Formula  Symmetry  Case  measured  Theory  Result
GdNi₃Al₉  R32  -  -  r2SCAN, harmonic  lowest optical phonon at Γ (negative if imaginary) by r2SCAN 110 cm⁻¹; highest phonon at Γ without the LO shift by r2SCAN 429 cm⁻¹; lowest phonon among the waves that double the cell (negative if imaginary) by r2SCAN 63 cm⁻¹; most imaginary phonon (negative, or 0 if there is none) by r2SCAN 0 cm⁻¹; top of the phonon spectrum by r2SCAN 430 cm⁻¹; mean phonon frequency by r2SCAN 247 cm⁻¹
ScCo3SiC  P6/mmm  -  -  r2SCAN, harmonic  lowest optical phonon at Γ (negative if imaginary) by r2SCAN 127 cm⁻¹; highest phonon at Γ without the LO shift by r2SCAN 709 cm⁻¹; lowest phonon among the waves that double the cell (negative if imaginary) by r2SCAN 75 cm⁻¹; most imaginary phonon (negative, or 0 if there is none) by r2SCAN 0 cm⁻¹; top of the phonon spectrum by r2SCAN 709 cm⁻¹; mean phonon frequency by r2SCAN 303 cm⁻¹
Zr5H8  I4/m  element: H  -  r2SCAN, harmonic  lowest optical phonon at Γ (negative if imaginary) by r2SCAN 128 cm⁻¹; highest phonon at Γ without the LO shift by r2SCAN 1304 cm⁻¹; lowest phonon among the waves that double the cell (negative if imaginary) by r2SCAN 74 cm⁻¹; most imaginary phonon (negative, or 0 if there is none) by r2SCAN 0 cm⁻¹; top of the phonon spectrum by r2SCAN 1310 cm⁻¹; mean phonon frequency by r2SCAN 775 cm⁻¹
Th₃TlC₂  P6₃/mmc  -  -  r2SCAN, harmonic  lowest optical phonon at Γ (negative if imaginary) by r2SCAN 20 cm⁻¹; highest phonon at Γ without the LO shift by r2SCAN 396 cm⁻¹; lowest phonon among the waves that double the cell (negative if imaginary) by r2SCAN 12 cm⁻¹; most imaginary phonon (negative, or 0 if there is none) by r2SCAN 0 cm⁻¹; top of the phonon spectrum by r2SCAN 403 cm⁻¹; mean phonon frequency by r2SCAN 172 cm⁻¹
CaSiN₂ (calcium silicon nitride)  Cmce  -  -  r2SCAN, harmonic  lowest optical phonon at Γ (negative if imaginary) by r2SCAN -73 cm⁻¹; highest phonon at Γ without the LO shift by r2SCAN 1091 cm⁻¹; lowest phonon among the waves that double the cell (negative if imaginary) by r2SCAN -102 cm⁻¹; most imaginary phonon (negative, or 0 if there is none) by r2SCAN -102 cm⁻¹; top of the phonon spectrum by r2SCAN 1094 cm⁻¹
BaSiTeO₆  P312  -  -  r2SCAN+rVV10, harmonic  lowest optical phonon at Γ (negative if imaginary) by r2SCAN 98 cm⁻¹; highest phonon at Γ without the LO shift by r2SCAN 751 cm⁻¹; lowest phonon among the waves that double the cell (negative if imaginary) by r2SCAN 58 cm⁻¹; most imaginary phonon (negative, or 0 if there is none) by r2SCAN 0 cm⁻¹; top of the phonon spectrum by r2SCAN 820 cm⁻¹; mean phonon frequency by r2SCAN 428 cm⁻¹
PdIn2  Fm-3m  -  -  r2SCAN, harmonic  lowest optical phonon at Γ (negative if imaginary) by r2SCAN 127 cm⁻¹; highest phonon at Γ without the LO shift by r2SCAN 150 cm⁻¹; lowest phonon among the waves that double the cell (negative if imaginary) by r2SCAN 54 cm⁻¹; most imaginary phonon (negative, or 0 if there is none) by r2SCAN 0 cm⁻¹; top of the phonon spectrum by r2SCAN 171 cm⁻¹; mean phonon frequency by r2SCAN 112 cm⁻¹
stannite-type Cu₂CdSiTe₄  -  -  -  r2SCAN+rVV10, harmonic  lowest optical phonon at Γ (negative if imaginary) by r2SCAN 42 cm⁻¹; highest phonon at Γ without the LO shift by r2SCAN 356 cm⁻¹; lowest phonon among the waves that double the cell (negative if imaginary) by r2SCAN 36 cm⁻¹; most imaginary phonon (negative, or 0 if there is none) by r2SCAN 0 cm⁻¹; top of the phonon spectrum by r2SCAN 363 cm⁻¹; mean phonon frequency by r2SCAN 141 cm⁻¹
CrB-type scandium monosilicide  -  -  -  r2SCAN, harmonic  lowest optical phonon at Γ (negative if imaginary) by r2SCAN 194 cm⁻¹; highest phonon at Γ without the LO shift by r2SCAN 394 cm⁻¹; lowest phonon among the waves that double the cell (negative if imaginary) by r2SCAN 97 cm⁻¹; most imaginary phonon (negative, or 0 if there is none) by r2SCAN 0 cm⁻¹; top of the phonon spectrum by r2SCAN 399 cm⁻¹; mean phonon frequency by r2SCAN 255 cm⁻¹
BaCd  Pm3̄m  -  -  r2SCAN, harmonic  lowest optical phonon at Γ (negative if imaginary) by r2SCAN 85 cm⁻¹; highest phonon at Γ without the LO shift by r2SCAN 85 cm⁻¹; lowest phonon among the waves that double the cell (negative if imaginary) by r2SCAN 27 cm⁻¹; most imaginary phonon (negative, or 0 if there is none) by r2SCAN 0 cm⁻¹; top of the phonon spectrum by r2SCAN 85 cm⁻¹; mean phonon frequency by r2SCAN 61 cm⁻¹
Ti₂MoTl  P4/mmm  -  -  r2SCAN, harmonic  lowest optical phonon at Γ (negative if imaginary) by r2SCAN 105 cm⁻¹; highest phonon at Γ without the LO shift by r2SCAN 295 cm⁻¹; lowest phonon among the waves that double the cell (negative if imaginary) by r2SCAN 46 cm⁻¹; most imaginary phonon (negative, or 0 if there is none) by r2SCAN 0 cm⁻¹; top of the phonon spectrum by r2SCAN 301 cm⁻¹; mean phonon frequency by r2SCAN 173 cm⁻¹
Si3P4  I-42m  -  Si3P4 (P-43m): highest zone-centre phonon = 494 cm⁻¹ (nanostructure, infrared absorption)  r2SCAN, harmonic  lowest optical phonon at Γ (negative if imaginary) by r2SCAN 161 cm⁻¹; highest phonon at Γ without the LO shift by r2SCAN 518 cm⁻¹; lowest phonon among the waves that double the cell (negative if imaginary) by r2SCAN 89 cm⁻¹; most imaginary phonon (negative, or 0 if there is none) by r2SCAN 0 cm⁻¹; top of the phonon spectrum by r2SCAN 537 cm⁻¹; mean phonon frequency by r2SCAN 317 cm⁻¹
Mn₂Ga₃  P4/m  -  -  r2SCAN, harmonic  lowest optical phonon at Γ (negative if imaginary) by r2SCAN 115 cm⁻¹; highest phonon at Γ without the LO shift by r2SCAN 238 cm⁻¹; lowest phonon among the waves that double the cell (negative if imaginary) by r2SCAN 68 cm⁻¹; most imaginary phonon (negative, or 0 if there is none) by r2SCAN 0 cm⁻¹; top of the phonon spectrum by r2SCAN 246 cm⁻¹; mean phonon frequency by r2SCAN 159 cm⁻¹
Ti₂Pd₃  Cmcm  -  -  r2SCAN, harmonic  lowest optical phonon at Γ (negative if imaginary) by r2SCAN 70 cm⁻¹; highest phonon at Γ without the LO shift by r2SCAN 269 cm⁻¹; lowest phonon among the waves that double the cell (negative if imaginary) by r2SCAN 37 cm⁻¹; most imaginary phonon (negative, or 0 if there is none) by r2SCAN 0 cm⁻¹; top of the phonon spectrum by r2SCAN 285 cm⁻¹; mean phonon frequency by r2SCAN 154 cm⁻¹